When LiAlSiGeO₆ [P2] is calculated with GW (G₀W₀@PBEsol), the theoretical energy band gap is 7.38 eV.

We ran rev-vdW-DF2 on Ta substituting for W in WOCl4 [I4] (1 in 5) and found that its ΔE_sub is -0.87 eV.

We ran HSE06 hybrid DFT on a Zn_{In} center in Cr₂InSe₄ [I4₁/amd] (1 in 4) and found that its total spin magnetic moment of the cell is 26.57 μ_B and its largest single-site spin moment (m_max) is 3.363 μ_B.

We ran HSE06 hybrid DFT on Bi substituting for Si in Cu2SiSe3 [Cmc21] (1 in 6) and found that its theoretical largest Eg near the Fermi energy is 1.444 eV and its theoretical energy gap between occupied and unoccupied states is 0.000 eV.

When a (11-20) film of MgSc₂Au₄In (about 12 Å thick ({110} on the underlying cubic axes), with Al for the outermost In) is calculated with optPBE-vdW, the WF is 4.14 eV.

We ran HLE17 on the (110) facet of CaInBr₃ [Cmcm] (8.0 Å film) and found that its electron affinity (EA) is 3.43 eV.

When Si substituting for Ga in Mg4Au3Ga [P4/mmm] (1 in 4) is calculated with DFT (PBEsol) (remark: doubtful), the ΔE_sub is 0.68 eV.

We ran r2SCAN+SOC on Ti₂NbSb [P4/mmm] and found that its electronic density of states near the Fermi level (within about 0.2 eV) is 0.749 states/eV per atom and its mean Fermi velocity ⟨vF⟩ is 3.289 10⁵ m/s.

When the (100) facet of Cd₅OS₄ [I4̄m2] (6.1 Å film) is calculated with r2SCAN meta-GGA (remark: doubtful: the cells may differ in a second way, such as a distortion that only some of them made, so their differences needn't come from the stated change), the E_vac − E_VBM is 5.76 eV.

When GaPtAg₆ [P4/mmm] is calculated with DFT (PBEsol), the theoretical energy band gap is 0.00 eV.

We ran PBEsol+U on a Cu_{Mg} center in CaMgTi₂O₆ [R3] (1 in 4) and found that its total spin magnetic moment of the cell is 0.999 μ_B and its largest single-site spin moment (m_max) is 0.563 μ_B.

We ran r2SCAN+SOC on a Nb_{W} center in Ra₂ScWO₆ [Fm3̄m] (1 in 4) and found that its electronic density of states near the Fermi level (within about 0.4 eV) is 0.265 states/eV per atom.

We ran r2SCAN meta-GGA on Au₅ZnSb [P4/mmm] and found that its unit-cell parameter a is 4.048 angstrom, its unit cell dimension c is 8.223 angstrom, its crystallographic density Dx is 14.45 g/cm^3, its average nearest-neighbor distance is 2.866 angstrom and its mean bond length at the Zn site for 12-fold coordination is 2.872 angstrom.

When a sheet of NiV₂F₁₂ [P1̄] (2 layers) is calculated with r2SCAN+rVV10, the E_vac − E_VBM is 8.40 eV.

When a Cu_{W} center in scheelite SrWO₄ [I4₁/a] (1 in 8) is calculated with DFT (PBEsol), the total spin magnetic moment of the cell is 5 μ_B and the largest single-site spin moment (m_max) is 1.122 μ_B.

We ran r2SCAN meta-GGA on the (112̄0) facet of Nb₂CSi [P6₃/mmc] (8.0 Å film) and found that its WF is 3.94 eV.

When Cu substituting for Mg in MgHg3S4 [P-43m] (1 in 4) is calculated with r2SCAN+SOC, the ΔE_sub is 3.09 eV.

We ran HSE06 hybrid DFT on the (111) surface of La2NiGa6 [Fm-3m] (20.4 Å film) and found that its theoretical energy band gap is 0.00 eV.

When BaRhSbO6 [P312] is calculated with vdW-DF-cx, the largest single-site spin moment (m_max) is 1.010 μ_B.

When Co₇NiCu₄ [P3m1] is calculated with WC, the electronic density of states near the Fermi level (within about 0.4 eV) is 0.863 states/eV per atom, the near-EF spin polarization is -42.87 % and the largest single-site spin moment (m_max) is 1.645 μ_B.

When a V_{Ta}× center in TaGe₂ [P3₂12] (27-atom cell, Ge-rich) is calculated with r2SCAN+rVV10 (remark: doubtful: it includes the strain energy of another functional's geometry), the E_f is 1.77 eV.

As measured, In0.2Al0.8N (alloy, P63mc) has a band gap of 4.24 eV (film, along c, 300 K, spectroscopic ellipsometry). We ran HSE06 hybrid DFT on the (100) facet of ordered In₀.₂Al₀.₈N [I4̄] (7.1 Å film) and found that its theoretical direct gap Eg,dir is 1.823 eV.

When the (110) facet of Ni₃In₄ [C2/m] (7.8 Å film) is calculated with HSE06 hybrid DFT, the theoretical energy band gap is 0.00 eV.

When GaAs (F-43m) is measured, the volume is 22.59 Å³/atom (diffraction). We ran r2SCAN meta-GGA on rock-salt GaAs [Fm-3m] and found that its volume is 18.9 A^3/atom.